DFT results

revPBE run on AgNi (Pm-3m) (remark: doubtful: it includes the strain energy of another functional's geometry) finished: structural energy difference relative to the Cmmm form = -9.22 meV/atom
DFT (PBE) run on Gd2O3 (P-3m1), on the lattice of La2O3 finished: elastic stiffness coefficient c11 = 125.8 GPa, elastic stiffness coefficient c12 = 52.55 GPa, elastic stiffness coefficient c13 = 34.64 GPa, elastic stiffness coefficient c33 = 102.2 GPa, elastic stiffness coefficient c44 = 28.89 GPa, highest spin moment of any atom = 6.778 Bohr magnetons
DFT-LDA run on CaMnSnO4 (Imma) finished: magnetization M = 0.69 Bohr magnetons per atom
DFT (PBE) run on Hf2WTiO8 (C2/m) finished: min. Hf–1NN distance = 2.069 Å, maximum first-shell Hf–neighbour separation r_max = 2.110 Å
PBE+U run on β-Li3O4V finished: ΔHf = -2.52 eV/atom
SevenNet-0 (machine-learned potential) run on NaCdSb (Pnma), +1.2% biaxial strain in the (100) plane finished: atomic volume = 28.3 A^3/atom
r2SCAN meta-GGA run on CdF4In2 (I4/mmm) finished: hole eff. mass (directional harmonic avg.) = 2.305 m_e
DFT (PBEsol) run on B2 AuTi finished: mean nearest-neighbour distance = 2.791 Å, lattice parameter along the a axis = 3.222 Å, ⟨d⟩ from the Ti site to its 8 NNs = 2.791 Å [experiment: a = 3.254 Å (diffraction)]
r2SCAN meta-GGA run on Co2F2O5Sr3 (I4/mmm) finished: magnetization M = 0.58 Bohr magnetons per atom
HSE06@PBE run on BeCd3S3Se (R3m), under +1.5% shear between [1-100] and [11-20] finished: calculated Eg = 2.38 eV
r2SCAN meta-GGA run on IrMoPtW (Pmm2), uniaxial [001] strain of -2% finished: lattice parameter along the a axis = 2.770 Å, unit cell dimension b = 4.490 Å, c = 4.782 Å, calculated density = 18.63 g/cc, mean nearest-neighbour distance = 2.744 Å, min. Mo–1NN distance = 2.743 Å
DFT (PBEsol) run on CsF6RbZr (P-3m1) finished: atomic volume = 18.3 A^3/atom
DFT-LDA run on HfO6Si2 (C222), under +1.8% shear between [100] and [010] finished: strain energy = 0.426 meV/atom, τ = 0.455 GPa
WC run on AgCo (P4/nmm) finished: density of states N(E) averaged over approximately EF ± 0.2 eV = 0.778 states/eV per atom, mean Fermi velocity ⟨vF⟩ = 3.636 10⁵ m/s, spin polarization near the Fermi level = -55.63 %, highest spin moment of any atom = 1.777 Bohr magnetons
LAK run on SnSiGe2 (R3m) finished: density of states N(E) averaged over approximately EF ± 0.2 eV = 0.015 states/eV per atom
PET-OMat-S (machine-learned potential) run on ordered GeS0.2Se0.8 (R-3m) finished: arithmetic mean of the Voigt and Reuss shear moduli = 32.92 GPa, E_Hill = 81.35 GPa, elastic stiffness coefficient c11 = 93.19 GPa, elastic stiffness coefficient c12 = 24.78 GPa, elastic stiffness coefficient c13 = 37.08 GPa, elastic stiffness coefficient c33 = 77.45 GPa
DFT (PBE) run on BaFeF4 (Cmc21), no spin finished: E − EFM (reference started ferromagnetic) = 1464 meV per Fe atom
DFT (PBE) run on ordered Ge0.75Si0.25O2 (P2/m), uniaxial [001] strain of +0.8% finished: atomic volume = 9.3 A^3/atom
PET-MAD-S 1.6 (machine-learned potential) run on Ir3O8W (C2/m), biaxial ε∥ = -1.5%, (100) plane finished: atomic volume = 10.8 A^3/atom
PET-OMat-S (machine-learned potential) run on CoTi (Pm-3m), in the TiOs lattice finished: arithmetic mean of the Voigt and Reuss shear moduli = 56.55 GPa, E_Hill = 147.3 GPa, elastic stiffness coefficient c11 = 216.3 GPa, elastic stiffness coefficient c12 = 78.14 GPa, elastic stiffness coefficient c44 = 49.46 GPa, Voigt-Reuss-Hill Poisson ratio ν_VRH = 0.302 [experiment: unstrained CoTi (Pm-3m): shear modulus 54 GPa, Young's modulus 143 GPa, C11 203 GPa (rectangular parallelepiped resonance), C12 129 GPa (rectangular parallelepiped resonance), C44 68 GPa (rectangular parallelepiped resonance)]
DFT (PBE) run on NbO5Ta (Pm) finished: calculated lowest direct band-gap energy E_dir = 2.434 eV
HSE06@PBE run on O8Si3Zr (R3m) finished: calculated lowest direct band-gap energy E_dir = 6.155 eV
HSE06 hybrid DFT run on 4H-CSi (P63mc) finished: calculated Eg = 3.17 eV [experiment: band gap 3.26 eV (4H, indirect)]
r2SCAN meta-GGA run on SmCo2Al3 (P6/mmm), +1% biaxial strain in the (0001) plane finished: magnetization M = 1.13 Bohr magnetons per atom
DFT (PBEsol) run on YAlO3 (R32), -1.2% uniaxial strain along [1-100] finished: atomic volume = 11.3 A^3/atom [experiment: unstrained YAlO3 (P63/mmc): volume 12.34 Å³/atom (diffraction)]
r2SCAN meta-GGA run on In2Au2O3Te3 (C2) (remark: doubtful: it includes the strain energy of another functional's geometry) finished: ΔHf = -0.56 eV/atom
PBE+D3(BJ) run on NbS3SeW (P3m1), biaxial ε∥ = -1%, (0001) plane finished: calculated Eg = 0.00 eV
MACE-MPA-0+D3(BJ) (machine-learned potential) run on ordered GaTe0.5Se0.5 (R3m), under 3 GPa (remark: without LO-TO splitting) finished: highest optical phonon frequency at Γ = 290 1/cm
r2SCAN meta-GGA run on Se2Ti, isolated sheet, ε_biax = +1% in plane (remark: doubtful) finished: work function φ = 5.42 eV
r2SCAN0 run on AsIn3P2 (P3m1) finished: calculated Eg = 1.89 eV
PBEsol+D3 run on Ag2F6Si (Fm-3m) finished: bulk modulus B0 = 57 GPa
PBEsol+D3 run on ordered Mg0.5Zn0.5Cl2 (P2/m) finished: ΔHf = -1.65 eV/atom